DFT results

We ran DFT (LDA) on mullite-type BiMn2O5 and found that its computed band gap Eg is 0.43 eV. In experiments on it, the band gap is 1.2 eV (approximate value).
We ran evGW0 on trigonal SbI3 (on the r2SCAN+rVV10 structure) and found that its computed band gap Eg is 3.12 eV. When it is measured, the band gap is 2.1 eV (single crystal, 295 K, optical absorption).
When β-SrCN2 in R-3m (on the r2SCAN structure) is calculated with G0W0 from HSE06, the computed band gap Eg is 5.85 eV.
When BaMn2As2 in I4/mmm, #139 is calculated with B3LYP, the computed band gap Eg is 1.67 eV. When it is measured, the band gap is 0.86 eV (single crystal, infrared transmission).
When LiGaO2 in Pna21 is calculated with PBE+D3, the computed band gap Eg is 3.30 eV. As measured, it has a band gap of 5.6 eV (powder, optical band gap).
We ran r2SCAN+rVV10 on calcite-type VBO3 and found that its computed band gap Eg is 0.34 eV.
When chalcopyrite ZnSnSb2 (on the r2SCAN+rVV10 structure) is calculated with G0W0 from r2SCAN, the computed band gap Eg is 0.44 eV. In experiments on it, the band gap is 0.4 eV.
When double perovskite La2MgTiO6 is calculated with DFT (r2SCAN), the computed band gap Eg is 3.68 eV.
When Ba2B10O17 in P-1, #2 is calculated with HSE06+D3, the computed band gap Eg is 7.77 eV.
We ran PBEsol-1/2 on LaRhO3 in Pnma, #62 (on the r2SCAN structure) and found that its computed band gap Eg is 0.55 eV. Experiment gives LaRhO3 (Pnma) a band gap of 1.35 eV.
When Bi4Ge3O12 in I-43d is calculated with vdW-DF2, the computed band gap Eg is 3.26 eV. Measurements on it find a band gap of 4.1 eV (eulytite, 298 K, approximate value).
When Th2Se5 in Pbcn, #60 (on the r2SCAN structure) is calculated with HISS, the computed band gap Eg is 1.59 eV.